Computed values

Within PET-OMAD-S (machine-learned potential), monoclinic Al3 In1 N4 (#8) (uniaxial strain ∥ [001]: +1%) is found to have an energy relative to the unstrained cell of 0.897 meV/atom and a uniaxial stress, positive in tension of 2.442 GPa. Ga8Se5S3 (Cm) was studied in r2SCAN+D3(BJ), where its hole mass (harmonic mean over directions) equals 0.388 m_e. tetragonal Al3 As2 Sb1 (#119) was studied in PW91, where its computed smallest direct gap equals 1.106 eV. Within LDA, Cd2SnGeO6 (R3) (+2.4% biaxial strain in the (0001) plane) (remark: doubtful) is found to have a hole mass (harmonic mean over directions) of 2.733 m_e. orthorhombic Fe3 Ni2 Re3 (#38) was studied in PBEsol, where its volume equals 12 Å³ per atom. Within PBE, Pd3Cu3Sn2 (R-3m) (on the lattice of Ni3Cu3Sn2) is found to have a density of states within about 0.2 eV of the Fermi level of 0.286 states/eV per atom. Within PBE, Cs5RbBr6 (P2/m) (-2.4% uniaxial strain along [100]) is found to have a lattice constant a of 9.519 Å, a lattice constant b of 4.375 Å, a lattice constant c of 12.48 Å, a density of 4.141 g/cm³, a mean distance to the nearest neighbour of 3.702 Å and a shortest distance from Br to its first shell of neighbours of 3.654 Å. Within PET-OMAD-S (machine-learned potential), Sr2ZnS3 (Pnma) (+1.2% biaxial strain in the (001) plane) is found to have a volume of 23 Å³ per atom. 15R-silicon carbide ((0001)-plane biaxial strain: +1%, cell clamped out of plane) was studied in r²SCAN, where its electron effective mass equals 0.35 electron masses. In experiments on unstrained SiC (15R, R3m), the electron mass is 1 m_e. Within PBEsol, CuPt-type InGaAs₂ ((0001)-plane biaxial strain: +4.5%, cell clamped out of plane) (remark: without LO-TO splitting) is found to have a highest zone-center phonon of 229 cm⁻¹. Within r2SCAN+rVV10, V (Im-3m) (at 10 GPa) is found to have a computed band gap of 0.0 eV. Experimentally, V (Im-3m) at ambient pressure has a band gap of 0 eV (a metal, no gap). Within LDA, Cs2ZnSeSO6 (R-3m) (+0.5% biaxial strain in the (0001) plane) is found to have an energy relative to the unstrained cell of 0.433 meV/atom and a mean in-plane stress, positive in tension of 0.860 GPa. L12 trinickel silicide was studied in AM05, where its volume equals 10 Å³ per atom. Within GFN1-xTB (tight binding), monoclinic Mo2 S1 Se7 W2 (#6) ((001) plane strained biaxially by +1.5%) (remark: doubtful: it relaxed to a cell whose proportions differ from the given one's by over 8%) is found to have an electron effective mass of 1.01 electron masses. Within rigid-ion Morse (force field), MgZn3O4 (Pmm2) (-1.6% uniaxial strain along [100]) is found to have an energy relative to the unstrained cell of 0.956 meV/atom and a uniaxial stress, positive in tension of -1.661 GPa. Within PBE, orthorhombic Ag5 Pd1 Sn2 (#25) ((100) plane strained biaxially by +1%) (remark: doubtful) is found to have a density of states within about 0.2 eV of the Fermi level of 0.284 states/eV per atom and an energy relative to the unstrained cell of 1.358 meV/atom. Within PBEsol, Hf2ZrTiN4 (Cmmm) (+3.6% shear strain between [001] and [010]) is found to have a computed band gap of 0.0 eV. ω-niobium was studied in PET-MAD-S 1.6 (machine-learned potential), where its volume equals 18 Å³ per atom. Experiment gives Nb (Im-3m) a volume of 17.98 Å³/atom (diffraction). Within r²SCAN, trigonal Mo2 W1 (#164) (remark: without LO-TO splitting) is found to have a highest zone-center phonon of 242 cm⁻¹. antiperovskite Ni₃ZnN (in the Mn₃ZnN lattice) was studied in PET-OMat-S (machine-learned potential), where its lowest optical phonon at the zone centre (negative if imaginary) equals 132.7 cm⁻¹. tetragonal platinum(II) sulfide (PtS) (#131) ((100) plane strained biaxially by -1.5%) was studied in PBEsol, where its lattice constant c equals 5.977 Å, its density equals 10.46 g/cm³, its mean distance to the nearest neighbour equals 2.288 Å, its shortest distance from Pt to its first shell of neighbours equals 2.284 Å, its longest distance from Pt to its first shell of neighbours equals 2.299 Å and its strain normal to the (100) plane equals 1.475 %. When unstrained PtS (P42/mmc) is measured, the density is 10.04 g/cm³ (298 K). When unstrained PtS (cooperite, tetragonal, P42/mmc) is measured, a = 3.47, c = 6.11 Å. orthorhombic Cs2 Nb1 O6 Ta1 (#25) was studied in PBEsol, where its volume equals 18 Å³ per atom. Within PET-OMat-S (machine-learned potential), trigonal Cu2 S1 Se1 (#156) (under 5 GPa pressure) is found to have a volume of 18 Å³ per atom. CoNi2Si6 (P-3m1) (-1.5% biaxial strain in the (0001) plane) was studied in PBE, where its density of states within about 0.2 eV of the Fermi level equals 0.178 states/eV per atom, its energy relative to the unstrained cell equals 5.659 meV/atom and its mean in-plane stress, positive in tension equals -5.076 GPa. monoclinic Nb2 S8 Ti1 V1 (#8) was studied in PBE, where its density of states within about 0.4 eV of the Fermi level equals 0.456 states/eV per atom, its spin polarisation near the Fermi level equals 18.92 % and its largest spin moment on one atom equals 0.842 μB. Within PET-MAD-S 1.6 (machine-learned potential), tetragonal Al8 Cu1 Mo2 Ni1 (#123) ((100) plane strained biaxially by -1.2%) is found to have a volume of 17 Å³ per atom. Within LDA, cubic dicobalt phosphide (Co₂P) (#225) (in the Ir₂P lattice) is found to have a bulk modulus of 64 GPa. Within HSE06@PBE, orthorhombic Hf1 O8 Zr3 (#38) (uniaxial [100] strain of +1.5%, laterally clamped) is found to have a computed smallest direct gap of 6.170 eV. Within PBE, cubic Fe1 Te3 Y1 (#221) (remark: doubtful) is found to have a magnetic moment of 0.5 μB per atom. trigonal copper(II) bromide (CuBr₂) (#164) was studied in vdW-DF2 (remark: without LO-TO splitting), where its highest zone-center phonon equals 140 cm⁻¹. orthorhombic Ge2 Ni1 Ti1 (#31) (uniaxial strain ∥ [100]: -2.25%) was studied in PBEsol, where its density of states within about 0.2 eV of the Fermi level equals 0.436 states/eV per atom, its energy relative to the unstrained cell equals 3.712 meV/atom and its uniaxial stress, positive in tension equals -3.437 GPa. Within revPBE, HfTiO4 (I41/a) is found to have a volume of 11 Å³ per atom.